We ran r2SCAN on Fe3AlSi2 (iron aluminum silicide) (space group P4/mmm, tetragonal) and found that its average volume per atom is 10.5 Å^3/atom.
When wolframite-type ScNbO4 (space group P2/c) is calculated with G0W0 with the Bethe-Salpeter equation (from r²SCAN), the theoretical G0W0+BSE optical gap is 4.79 eV, the lowest G₀W₀-BSE excitation energy at Q = 0 is 4.81 eV and the theoretical Eb of the optical-gap exciton is 0.78 eV. Experiment gives it an optical gap of 4.8 eV (from a fit with excitons, not a Tauc plot, at room temperature, by diffuse reflectance, on a powder).
We ran r2SCAN on Cu8Ga7MoO16 (space group P1) (remark: the magnetic order is undecided) and found that its largest atomic magnetic moment is 1.00 μ_B, its magnetization is 0.07 T, its abs(P(EF)) is 57 % and its energy of the lowest non-ferromagnetic order relative to the ferromagnetic state is -1 meV per magnetic atom.
When Ba16Sc7TiMo8O48 (space group Fmm2, orthorhombic) is calculated with r²SCAN+U, from the elastic constants, the compressional wave speed in the polycrystal is 6.72 km s⁻¹, the polycrystalline shear wave velocity vs is 3.88 km s⁻¹ and the elastic Debye temperature is 536 K.
When the (110) surface of Zr3InN (space group Pm-3m) is calculated with r2SCAN, the workfunction is 3.02 eV.
When the (331) facet of C15 YIr2 (space group Fd-3m, cubic) is calculated with r2SCAN, the workfunction is 3.60 eV.
When the (10-11) facet of Ta5Ga2C3 (tantalum gallium carbide) (space group R-3m, rhombohedral) is calculated with r2SCAN, the surface formation energy is 2.40 J/m².
We ran RPBE on the (111) surface of Fe2AlB2 (space group Cmmm) and found that its ΔE_O (RPBE) is -0.77 eV, its ΔE_N (RPBE) is -0.51 eV and its DFT-RPBE ΔΔE_ads(N − O) is 0.263 eV.
When the (101) facet of intermetallic BaPd2Bi (space group Pnma, orthorhombic) is calculated with r2SCAN, the E_ads(H) from r2SCAN is -0.76 eV, the r²SCAN adsorption energy of CO is -1.904 eV and the r2SCAN adsorption energy of H relative to that of CO is 1.15 eV.
We ran HSE06, as a correction to r²SCAN+rVV10 on the (100) facet of zircon-type neodymium vanadate (remark: 4f levels left out) and found that its ionisation potential at the HSE06 level is 8.52 eV and its electron affinity χ calculated with HSE06 is 4.00 eV.
We ran r²SCAN+rVV10 on barium phosphide (Ba3P2) (space group I-42d, tetragonal) and found that its shear modulus G is 19 GPa and its Young's modulus of elasticity is 46 GPa.
When La2Ni4GaSi3 (space group P4mm) (no spin) is calculated with r2SCAN, the formation enthalpy is -0.72 eV per atom.
We ran r²SCAN+rVV10 on stannite-type copper zinc germanium sulfide and found that its formation enthalpy is -0.56 eV per atom.
We ran r2SCAN on Bi17W3O34 (bismuth tungsten oxide) (space group P1, triclinic) and found that its density is 8.84 g/cm³, its energy above the lowest-energy combination of other phases is 58 meV/atom and its atomisation energy per atom is 4.45 eV per atom.
We ran r2SCAN on the (210) facet of NbRhGe (niobium rhodium germanide) (space group Pnma, orthorhombic) and found that its surface formation energy is 2.00 J/m².
When the (100) facet of intermetallic Hf5Hg3 (space group I4/mcm, tetragonal) is calculated with r2SCAN, the surface formation energy is 1.79 J/m².
We ran r2SCAN on Zn8TeSe7 (space group F-43m) and found that its magnetic moment is 0.00 μB per atom.
When Li8NbO6 (lithium niobium oxide) (space group P-1, triclinic) is calculated with r²SCAN+rVV10, the average volume per atom is 8.6 Å^3/atom.
When the (211) facet of intermetallic Ta11Pt4 (space group P42/mnm, tetragonal) is calculated with r2SCAN, the surface formation energy is 2.93 J/m².
When Hf3SnO8 (hafnium tin oxide) (space group P2, monoclinic) is calculated with HSE06, the formation enthalpy is -3.12 eV per atom.
When TbSbTe (space group P4/nmm, tetragonal) is calculated with HSE06 (remark: 4f levels left out), the theoretical energy band gap is 0.00 eV.
We ran LDA on the (110) facet of intermetallic TiPtZn2 (space group Fm-3m, cubic) and found that its workfunction is 4.82 eV.
When the (100) surface of LiAu2Si (space group Pnma) is calculated with r2SCAN, the surface formation energy is 0.62 J/m².
When a neutral V_O center in barium calcium tungstate (Ba2CaWO6) (space group I4/m, tetragonal) is calculated with r2SCAN, the ΔM_tot per vacancy is 0.00 μ_B.